tetragonal KNaTc2O6 in P4/mmm, no. 123 was studied in r²SCAN, where its site magnetic moment (max.) equals 0.69 μB, its magnetization equals 0.00 T, its magnitude of the spin polarization at the Fermi level equals 0.00 % and its E(lowest non-FM order) − E(FM) equals -30 meV per magnetic atom.
Ti2TcO6 in C2/m was studied in r²SCAN, where its site magnetic moment (max.) equals 1.55 μB, its magnetization equals 0.00 T and its E(lowest non-FM order) − E(FM) equals -75 meV per magnetic atom.
Within r2SCAN+U, cubic Mn2MoO4 in Fd-3m, no. 227 is found to have a site magnetic moment (max.) of 4.21 μB, a magnetization of 1.10 T and an E(lowest non-FM order) − E(FM) of -69 meV per magnetic atom.
monoclinic Ni15S32 in C2/m, no. 12 was studied in r²SCAN, where its site magnetic moment (max.) equals 1.24 μB, its magnetization equals 0.03 T, its magnitude of the spin polarization at the Fermi level equals 1 % and its E(lowest non-FM order) − E(FM) equals -83 meV per magnetic atom.
Pr2MgCrO6 in P-1 was studied in HSE (remark: 4f moments left out), where its site magnetic moment (max.) equals 1.64 μB, its magnetization equals 0.00 T and its E(lowest non-FM order) − E(FM) equals -3 meV per magnetic atom.
Within r2SCAN+rVV10, Heusler Co2TaAl is found to have a site magnetic moment (max.) of 1.17 μB, a magnetization of 0.45 T, a magnitude of the spin polarization at the Fermi level of 100 % and an E(lowest non-FM order) − E(FM) of 133 meV per magnetic atom. Measurements on it find an ordered moment of 0.75 μB (for Co) and a saturation moment per atom of 0.375 μB (L2_1).
Within HSE, orthorhombic Nb2MoO6 in Pna21, no. 33 is found to have a site magnetic moment (max.) of 1.16 μB, a magnetization of 0.00 T and an E(lowest non-FM order) − E(FM) of -22 meV per magnetic atom.
Within r²SCAN, FeCoAl2 in P4/mmm is found to have a site magnetic moment (max.) of 2.09 μB, a magnetization of 0.00 T, a magnitude of the spin polarization at the Fermi level of 0.00 % and an E(lowest non-FM order) − E(FM) of -16 meV per magnetic atom.
Within r²SCAN, Ba11Ir3O18(O2)2 in C2221 is found to have a site magnetic moment (max.) of 1.13 μB, a magnetization of 0.00 T and an E(lowest non-FM order) − E(FM) of -22 meV per magnetic atom.
tetragonal Sr3WTe5 in I4/mcm, no. 140 was studied in r²SCAN, where its site magnetic moment (max.) equals 1.11 μB, its magnetization equals 0.00 T, its magnitude of the spin polarization at the Fermi level equals 0.00 % and its E(lowest non-FM order) − E(FM) equals -6 meV per magnetic atom.
Mn2WGa in Fm-3m was studied in r2SCAN+rVV10, where its site magnetic moment (max.) equals 3.23 μB, its magnetization equals 1.09 T, its magnitude of the spin polarization at the Fermi level equals 12 % and its E(lowest non-FM order) − E(FM) equals 93.6 meV per magnetic atom.
Within r²SCAN, monoclinic PdGa2O3 in Pm, no. 6 (remark: the magnetic order is undecided) is found to have a site magnetic moment (max.) of 0.28 μB, a magnetization of 0.02 T, a magnitude of the spin polarization at the Fermi level of 12 % and an E(lowest non-FM order) − E(FM) of 0.0 meV per magnetic atom.
Within r²SCAN, tetragonal Eu2Co4GeP3 in P4mm, no. 99 (remark: the magnetic order is undecided) is found to have a site magnetic moment (max.) of 6.69 μB, a magnetization of 0.23 T, a magnitude of the spin polarization at the Fermi level of 26 % and an E(lowest non-FM order) − E(FM) of -3 meV per magnetic atom.
Within r²SCAN, monoclinic Nb2Cr4C3 in C2/m, no. 12 is found to have a site magnetic moment (max.) of 3.43 μB, a magnetization of 0.00 T, a magnitude of the spin polarization at the Fermi level of 0.00 % and an E(lowest non-FM order) − E(FM) of -381 meV per magnetic atom.
Within r2SCAN+U, orthorhombic MgCo2O3 in Immm, no. 71 is found to have a site magnetic moment (max.) of 2.59 μB, a magnetization of 0.00 T and an E(lowest non-FM order) − E(FM) of -52 meV per magnetic atom.
monoclinic SnVO3F in P21, no. 4 was studied in r2SCAN+rVV10 (remark: the magnetic order is undecided), where its site magnetic moment (max.) equals 1.54 μB, its magnetization equals 0.34 T, its magnitude of the spin polarization at the Fermi level equals 95 % and its E(lowest non-FM order) − E(FM) equals 0.0 meV per magnetic atom.
tetragonal Co6Ni5Zn in P4/mmm, no. 123 was studied in GGA-PBEsol (remark: the magnetic order is undecided), where its site magnetic moment (max.) equals 1.69 μB, its magnetization equals 1.09 T, its magnitude of the spin polarization at the Fermi level equals 64 % and its E(lowest non-FM order) − E(FM) equals 3 meV per magnetic atom.
triclinic TiGaSn in P1, no. 1 was studied in r²SCAN, where its site magnetic moment (max.) equals 0.68 μB, its magnetization equals 0.00 T, its magnitude of the spin polarization at the Fermi level equals 0.00 % and its E(lowest non-FM order) − E(FM) equals -11 meV per magnetic atom.
tetragonal Cr7Ge in P4/mmm, no. 123 was studied in r²SCAN, where its site magnetic moment (max.) equals 2.60 μB, its magnetization equals 0.22 T and its magnitude of the spin polarization at the Fermi level equals 86 %.
Within r²SCAN, orthorhombic ZrRu2O5 in Pmn21, no. 31 (remark: the magnetic order is undecided) is found to have a site magnetic moment (max.) of 1.01 μB, a magnetization of 0.05 T and a magnitude of the spin polarization at the Fermi level of 20 %.
Within r²SCAN, Co3NiPt4 in P4/mmm is found to have a site magnetic moment (max.) of 2.21 μB, a magnetization of 0.95 T, a magnitude of the spin polarization at the Fermi level of 68 % and an E(lowest non-FM order) − E(FM) of 27 meV per magnetic atom.
orthorhombic Y9C in C2221, no. 20 was studied in r²SCAN, where its site magnetic moment (max.) equals 0.49 μB, its magnetization equals 0.25 T and its magnitude of the spin polarization at the Fermi level equals 21 %.
Within r²SCAN, orthorhombic Mn3Co2Ge5 in P212121, no. 19 is found to have a site magnetic moment (max.) of 2.98 μB, a magnetization of 0.00 T, a magnitude of the spin polarization at the Fermi level of 0.00 % and an E(lowest non-FM order) − E(FM) of -16 meV per magnetic atom.
Zr2Mn5Sn3 in P3m1 was studied in r²SCAN (remark: the magnetic order is undecided), where its site magnetic moment (max.) equals 3.59 μB, its magnetization equals 0.14 T and its magnitude of the spin polarization at the Fermi level equals 4 %.